{"formula": "RbBiGeS4", "sg": "P2_1/c", "xc": "HSEsol", "heat of formation [eV atom⁻¹]": -0.71}
{"formula": "Pb7O4(BO3)Br3", "sg": "C2/c", "xc": "PBEsol", "cell volume per atom [Å³/atom]": 21.1, "measured": "volume = 21.17 Å³/atom (293 K, diffraction)"}
{"formula": "fluorite-type SrCl2", "sg": "Fm-3m", "xc": "r²SCAN+D4", "calculated E_gap [eV]": 5.98, "measured": "band gap = 7.5 eV"}
{"formula": "inverse spinel magnesium ferrite", "sg": "Imma", "xc": "B3LYP", "high-frequency dielectric constant ε∞": 5.08}
{"formula": "LiAlSi2O6", "sg": "C2/c", "xc": "RPBE", "compression modulus [GPa]": 117, "measured": "bulk modulus = 123.5 GPa (spodumene, single crystal, 298 K, adiabatic)"}
{"formula": "praseodymium hexaboride", "sg": "Pm-3m", "xc": "optB86b-vdW", "remark": "4f levels left out", "calculated E_gap [eV]": 0.00}
{"formula": "AlB2-type erbium disilicide", "xc": "rVV10", "length of lattice vector a [Å]": 4.115, "lattice parameter c [Å]": 3.890, "measured": "a = 3.78 Å (hexagonal)"}
{"formula": "GdPd3", "sg": "Pm-3m", "xc": "MACE-MPA-0 (a learned potential that was trained on PBE), at its own relaxed structure and not DFT's", "heat of formation [eV atom⁻¹]": -0.85, "measured": "formation enthalpy = -319 kJ/mol (powder, direct synthesis calorimetry)"}
{"formula": "manganese aluminate spinel", "xc": "PBEsol", "stiffness matrix element C33 [GPa]": 269, "stiffness matrix element C44 [GPa]": 90.1, "stiffness matrix element C66 [GPa]": 90.1, "measured": "C44 = 124.9 GPa (single crystal, Brillouin scattering)"}
{"formula": "iron(II) iodide", "sg": "P-3m1", "xc": "rev-vdW-DF2", "cell volume per atom [Å³/atom]": 30.1}
{"formula": "zinc-blende indium antimonide", "xc": "r²SCAN", "longitudinal sound speed [km s⁻¹]": 3.63, "S-wave velocity VS [km s⁻¹]": 2.01, "θ_Debye [K]": 202, "measured": "longitudinal speed of sound = 3.66 km/s (298 K), transverse speed of sound = 1.91 km/s (293 K), Debye temperature = 200 K (calorimetric, limit at 0 K)"}
{"formula": "3C-gallium phosphide", "xc": "PET-OMat (a learned potential that was trained on PBE), at its own relaxed structure and not DFT's", "cell volume per atom [Å³/atom]": 20.9, "measured": "volume = 20.24 Å³/atom (diffraction)"}
{"formula": "In4(P2S6)3", "sg": "P2_1/c", "xc": "B3LYP", "remark": "it relaxed far from the starting structure", "heat of formation [eV atom⁻¹]": -0.41}
{"formula": "Co3Al2Si3O12", "sg": "Ia-3d", "xc": "r²SCANh", "cell volume per atom [Å³/atom]": 9.3, "measured": "volume = 9.41 Å³/atom (diffraction)"}
{"formula": "Ba6SbB3S12", "sg": "P21/c", "xc": "r²SCAN+D4", "heat of formation [eV atom⁻¹]": -1.65}
{"formula": "Dy4GaSbS9", "sg": "Aea2", "case": "on the r2SCAN structure", "xc": "B3LYP", "remark": "4f levels left out", "calculated lowest direct bandgap [eV]": 3.59, "measured": "band gap = 2.58 eV (orthorhombic)"}
{"formula": "orthorhombic silver sulphate", "sg": "Fddd", "xc": "BEEF-vdW", "heat of formation [eV atom⁻¹]": -0.87, "measured": "formation enthalpy = -715 kJ/mol (orthorhombic, 298 K)"}
{"formula": "thallium bismuth sulfide", "sg": "R-3m", "xc": "B3LYP", "calculated lowest direct bandgap [eV]": 1.55, "measured": "band gap = 0.4 eV"}
{"formula": "orthorhombic europium manganite", "xc": "HSE06", "length of lattice vector a [Å]": 5.905, "lattice constant b [Å]": 7.395, "lattice parameter c [Å]": 5.361, "measured": "a = 5.866, b = 7.448, c = 5.34 Å (diffraction, on the paper's own axes)"}
{"formula": "rock-salt sodium fluoride", "xc": "optB86b-vdW", "νTO(Γ) [cm-1]": 248, "measured": "zone-centre TO phonon = 239 cm⁻¹ (table mostly at 300 K)"}
{"formula": "BiSeI", "sg": "Pnma", "case": "on the r2SCAN+rVV10 structure", "xc": "HSE06 with spin-orbit coupling", "calculated lowest direct bandgap [eV]": 1.43, "measured": "BiSeI (Pnma): smallest direct gap = 1.39 eV (film, room-temperature photoluminescence peak)"}
{"formula": "NaTl-type LiIn", "xc": "MS2", "longitudinal sound speed [km s⁻¹]": 3.33, "S-wave velocity VS [km s⁻¹]": 1.62, "θ_Debye [K]": 184}
{"formula": "Li2Pt3B", "sg": "P4_332", "xc": "r²SCAN+rVV10", "heat of formation [eV atom⁻¹]": -0.56}
{"formula": "chalcopyrite CuGaSe2", "sg": "I-42d", "xc": "B3LYP", "shear modulus (isotropic average) [GPa]": 30.5, "orientation-averaged Young's modulus [GPa]": 77.6, "isotropic Poisson's ratio": 0.270, "stiffness matrix element C11 [GPa]": 81.8, "stiffness matrix element C12 [GPa]": 42.0, "stiffness matrix element C13 [GPa]": 43.9}